Simulation summary

| formula | space group | case | functional | remark | result | observed |
|---|---|---|---|---|---|---|
| trigonal MoW12Ta3N24 | P-31m, trigonal | - | DFT-r2SCAN | - | net magnetization 0.00 μB/atom | - |
| trigonal SrTh2SiBiSb | P3m1, trigonal | - | r²SCAN+rVV10 | - | bulk elastic modulus 61 GPa | - |
| trigonal BiSrSbO6 | P312, trigonal | point defect V_{O} (q = 0) | r²SCAN+rVV10 | - | ΔM_tot per vacancy 0.00 Bohr magnetons | - |
| tetragonal Ge2Si3 | P41212, tetragonal | - | the study of doping limits (r²SCAN+rVV10, against HSE06's band edges) | - | p-type pinning level E_pin − E_VBM -0.49 eV; n-type pinning energy below the CBM -0.74 eV; larger of the n-type and p-type doping limits -0.49 eV | - |
| BaSrPdTiO6 | F-43m | (311) surface | r²SCAN+rVV10 | may be polar | E_surf 1.70 J m-2 | - |
| tetragonal Ag2Lu5Sb | I4/mcm, tetragonal | (100) surface plane | r²SCAN+rVV10 | - | workfunction 3.35 eV | - |
| orthorhombic Ni3CuAs8O16 | C222, orthorhombic | - | DFT-r2SCAN | - | bulk elastic modulus 65 GPa | - |
| orthorhombic LaLuB2O6 | Pmc21, orthorhombic | (110) surface plane | DFT-r2SCAN | - | E_surf 1.09 J m-2 | - |
| orthorhombic silver indium sulfide | - | - | HISS | - | computed electronic band gap at the HISS level 2.09 eV; computed difference between the lowest direct and fundamental band gaps (E_dir − E_g) in HISS 0.00 eV | band gap = 1.98 eV (300 K, polarized electroreflectance) |
| monoclinic Ni4B3 | P21/c, monoclinic | - | DFT-r2SCAN | - | calculated density 7.61 g/cm³; formation energy ΔE_cp relative to the most competing phases 5 meV atom⁻¹; cohesion energy 5.59 eV atom⁻¹; density of states at the Fermi energy 0.39 per eV per atom | Ni4B3 (phase not stated): density = 7.56 g/cm³ (X-ray) |
| orthorhombic AlLa2Ca2Si3 | Imm2, orthorhombic | - | DFT-PBEsol | - | G 39 GPa; modulus of elasticity 96 GPa | - |
| zinc-blende MnSe | F-43m | - | DFT-HSE06 | - | average volume per atom 25.8 Å3/atom | volume = 24.64 Å³/atom (diffraction) |
| tetragonal Al4La | I4/mmm, tetragonal | - | DFT-r2SCAN | - | √⟨v_F²⟩ 6.34 10⁵ m/s; plasma frequency ω_p along a 4.89 eV; ω_p (E ∥ b) 4.89 eV; plasma frequency for light polarized along c 5.29 eV | - |
| 2H-barium cobaltite | P63/mmc, hexagonal | - | r²SCAN+U | the magnetic order is undecided | largest local moment 0.97 Bohr magnetons; μ_0M 0.18 T; E(lowest non-FM order) − E(FM) 0.0 meV per magnetic atom | ordered moment = 0.53 μB (hexagonal, chains of face-sharing CoO6 octahedra, for Co, neutron powder diffraction) |
| tetragonal Sr23O26 | P4mm, tetragonal | - | DFT-r2SCAN | - | G 47 GPa; modulus of elasticity 118 GPa | - |
| hexagonal Al3Hf7B20 | P6/mmm, hexagonal | - | DFT-r2SCAN | - | average volume per atom 9.5 Å3/atom | - |
| trigonal K2SbOF5 | P31, trigonal | - | DFT-HSE06 | - | computed direct band gap 4.96 eV; computed band-gap energy (incl. SOC) 4.96 eV | - |
| tetragonal Sc8Te7 | I4/mmm, tetragonal | - | r²SCAN+rVV10 | - | largest local moment 0.49 Bohr magnetons; μ_0M 0.00 T; magnitude of the spin polarization at the Fermi level 0.00 %; E(lowest non-FM order) − E(FM) -26 meV per magnetic atom | - |
| orthorhombic Al2FeWSi2 | Pmma, orthorhombic | - | DFT-r2SCAN | - | formation energy per atom -0.20 eV atom⁻¹ | - |
| triclinic tin diselenide (SnSe2) | P-1, triclinic | - | r²SCAN+rVV10 | - | bulk elastic modulus 33 GPa | - |
| rhombohedral Ta4GaTe8 | R3m, rhombohedral | - | DFT-HSE06 | - | computed direct band gap 0.68 eV | - |
| rhombohedral cadmium hydroxychloride (Cd(OH)Cl) | R3m, rhombohedral | - | DFT-HSE06 | - | computed E_gap 4.02 eV | - |
| δ-Al3Ni2 | - | (10-10) surface plane, treated as non-magnetic | DFT-r2SCAN | - | E_surf 1.98 J m-2 | - |
| rhombohedral W3Pb4Sr11N12 | R3, rhombohedral | - | r²SCAN+rVV10 | - | average volume per atom 21.9 Å3/atom | - |
| trigonal Cr3C6Te4 | P-3m1, trigonal | - | DFT-r2SCAN | - | G 30 GPa; modulus of elasticity 75 GPa | - |
| NaZr2N3 | P-3m1 | - | DFT-r2SCAN | - | formation energy per atom -1.61 eV atom⁻¹ | - |
| hexagonal Mo2Ti3GeC4 | P63/mmc, hexagonal | (10-11) surface plane | DFT-r2SCAN | - | E_surf 2.15 J m-2 | - |
| hexagonal Nb9Cs3Sb7 | P-6m2, hexagonal | - | r²SCAN+rVV10 | - | net magnetization 0.00 μB/atom | - |
| RbGaH3 | P-62m | neutral Ga vacancy, Ga-rich | DFT-r2SCAN | - | formation energy 1.75 eV | - |
| elpasolite GaNaRb2F6 | - | (100) surface plane | DFT-r2SCAN | - | E_surf 0.53 J m-2 | - |
| monoclinic Bi4Rh3 | C2/m, monoclinic | - | r²SCAN+rVV10 | - | bulk elastic modulus 98 GPa | - |
| orthorhombic zinc uranate (ZnUO4) | Imma, orthorhombic | - | DFT-r2SCAN | - | bulk elastic modulus 114 GPa | - |